With PBEsol, we obtain for NaBiS2 (space group R-3m, #166) (-0.8% equibiaxial strain in (0001)) a mean atomic volume of 23.2 Å^3/atom. When MnTe (P63/mmc) is measured, the ordered moment is 4.62 μB (for Mn, at 2 K, by neutron diffraction, on a single crystal). Calculations on MnTe (space group R-3m) with vdW-DF-cx yield a largest on-site spin moment of 4.175 μB. With PBE+D4, we obtain for ordered ZnS0.8Se0.2 (space group R3m, #160) (P = 3 GPa) a calculated Eg of 1.77 eV. Calculations on V2AlO4 (space group I41/amd) with PBE yield a unit-cell parameter a of 5.847 Å, a unit-cell edge length c of 8.321 Å, a crystallographic density Dx of 4.503 g/cm3, a mean nearest-neighbour distance of 1.868 Å, a shortest O–neighbor distance in the first coordination shell of 1.788 Å and a longest O bond length in the first coordination shell of 1.788 Å. Calculations on ordered W0.5Mo0.5S2 (space group P-3m1, #164) (+0.5% equibiaxial strain in (0001)) with PBE+D3(BJ) yield a mean atomic volume of 17.5 Å^3/atom. Calculations on Ni4GeSi (space group C2/m) with PBEsol yield a formation energy of -0.32 eV/atom. Calculations on V2Fe8Co13B6 (space group Fm-3m, #225) with PBE yield a mean atomic volume of 9.9 Å^3/atom. As measured, AgIn5Te8 (P-42m) has a formation enthalpy of -507 kJ/mol (at 298 K, by electromotive force measurements). With PET-OMat-S+D3(BJ) (machine-learned potential), we obtain for AgIn5Te8 (space group C2, #5) a formation energy of -0.26 eV/atom.